DFT results

Compound & Space group & System & Functional & Result & expt. \\
\hline
hexagonal titanium indium antimonide Ti$_{6}$InSb$_{2}$ & P$\bar{6}$2m, no. 189 & Bi atom occupying a Sb lattice site, 16.7% Bi substitution & DFT (r2SCAN) & a-axis length 7.285 Å; unit-cell edge length c 3.747 Å; average distance from the impurity site to the 9 nearest atoms 2.885 Å; relative change in volume per atom 0.680 % & - \\
orthorhombic strontium copper oxide SrCu$_{2}$O$_{3}$ & Cmmm, no. 65 & Co atom occupying a Cu lattice site, 8.33% Co substitution & DFT (r2SCAN) & a-axis length 3.939 Å; lattice parameter b 11.50 Å; unit-cell edge length c 3.503 Å; relative change in volume per atom 0.237 % & - \\
GaAlSe3 & - & sheet & DFT (r2SCAN) & a-axis length 3.788 Å; lattice parameter b 6.216 Å; separation of the outermost nuclei along the surface normal 7.185 Å & - \\
rhombohedral CMgN$_{2}$ & R$\bar{3}$m, no. 166 & - & hybrid DFT (HSE06) & a-axis length 3.275 Å; unit-cell edge length c 14.09 Å; crystal density 2.448 g/cm³; average nearest-neighbor distance 1.465 Å; average distance from Mg to its 6 nearest neighbors 2.203 Å & a = 3.273, c = 14.128 Å (powder X-ray diffraction) \\
hexagonal cesium tin antimonide CsSnSb & P6$_{3}$mc, no. 186 & Te atom occupying a Sb lattice site, 1 of 8 replaced & DFT (r2SCAN) & a-axis length 4.539 Å; unit-cell edge length c 14.25 Å; average distance from the impurity site to the 3 nearest atoms 3.109 Å; relative change in volume per atom 0.883 % & - \\
orthorhombic CdSeTeZn & Pmn2$_{1}$, no. 31 & Cu atom occupying a Zn lattice site, 1 of 8 replaced & DFT (r2SCAN) & a-axis length 4.254 Å; lattice parameter b 8.738 Å; unit-cell edge length c 6.054 Å; average distance from the impurity site to the 4 nearest atoms 2.484 Å; relative change in volume per atom -0.943 % & - \\
monoclinic gallium aluminum antimonide GaAl$_{2}$Sb$_{3}$ & P2, no. 3 & In atom occupying a Ga lattice site, 1 of 4 replaced & DFT (r2SCAN) & a-axis length 6.202 Å; lattice parameter b 6.201 Å; unit-cell edge length c 9.785 Å; average distance from the impurity site to the 4 nearest atoms 2.797 Å; relative change in volume per atom 1.639 % & - \\
trigonal intermetallic Pt$_{2}$Al$_{3}$ & P$\bar{3}$m1, no. 164 & Pb atom occupying a Pt lattice site, 1 of 18 replaced & DFT (r2SCAN) & a-axis length 4.256 Å; unit-cell edge length c 5.193 Å; average distance from the impurity site to the 11 nearest atoms 2.908 Å; relative change in volume per atom 2.203 % & - \\